Computed values

rock-salt ScS in #225, (110) in-plane biaxial strain of +1.5%
functional: r²SCAN
cell volume per atom: 18 Å^3/atom
experiment: unstrained ScS (Fm-3m): volume = 17.23 Å³/atom (diffraction)